DFT results

Q: What does PET-OMat-S (machine-learned potential) give for CdTe (constrained to the HgTe lattice)?
A: The speed of sound (longitudinal, polycrystalline) is 2.992 km s⁻¹, the speed of sound (shear waves, polycrystal) is 1.542 km s⁻¹ and the Debye temperature from elastic constants is 154.2 K.
As measured, unstrained CdTe (sphalerite, F-43m) has a Debye temperature of 158 K (best fit to thermal property data). As measured, unstrained CdTe (zincblende, F-43m) has a longitudinal speed of sound of 3.4 km/s (300 K) and a transverse speed of sound of 1.7 km/s (300 K).

Task: estimate the rev-vdW-DF2 result for w-BN [P63mc].
Answer: theoretical minimum direct band gap 8.255 eV
In the lab, BN (hexagonal (layered), P63/mmc) shows a smallest direct gap of 6.42 eV (film, 300 K, photocurrent excitation spectroscopy).

Task: estimate the PBE+D3(BJ) result for SeS2 [C2] (C2 order with 33% unlike pairs).
Answer: formation energy from the elements -0.05 eV per atom

Q: What does DFT (r2SCAN) give for SrCaCo<sub>2</sub>O<sub>4</sub> [I4/mmm]?
A: The theoretical band-gap energy is 0.00 eV.